{"compound": "2H-zinc sulphide", "system": "+1% biaxial strain in the (10-10) plane", "lab value": "unstrained ZnS (P63mc): volume = 19.81 Å³/atom (diffraction)", "method": "revPBE+D3", "mean atomic volume [Å³/atom]": 19.8}
{"compound": "TaNbRu2", "space_group": "P4/mmm", "method": "PBEsol", "bulk modulus B0 [GPa]": 266}
{"compound": "InScN₂", "space_group": "P4/mmm, tetragonal", "system": "-1% uniaxial strain along [001]", "method": "r²SCAN", "mean atomic volume [Å³/atom]": 12.1}
{"compound": "sodium carbonate", "space_group": "P6₃/mmc, hexagonal", "method": "WC", "remark": "doubtful", "hole effective mass mh* harmonically averaged over directions [mₑ]": 2.101}
{"compound": "Sn3Se5S", "system": "sheet, +2% biaxial strain in its plane", "method": "LDA", "ionisation energy [eV]": 6.54}
{"compound": "In₄NAs₃", "space_group": "Pmm2, orthorhombic", "system": "-1% biaxial strain in the (010) plane", "method": "CHGNet 0.3.0 (machine-learned potential)", "mean atomic volume [Å³/atom]": 25.3}
{"compound": "Nb3V2CN4", "space_group": "Amm2", "method": "PBEsol", "mean atomic volume [Å³/atom]": 9.9}
{"compound": "Sn₂Ge₂SSe₇", "space_group": "Cm, monoclinic", "system": "+2% uniaxial strain along [001]", "method": "PBE+D3(BJ)", "E_strained − E_unstrained [meV atom⁻¹]": 2.812, "uniaxial stress σ (positive in tension) [GPa]": 1.921}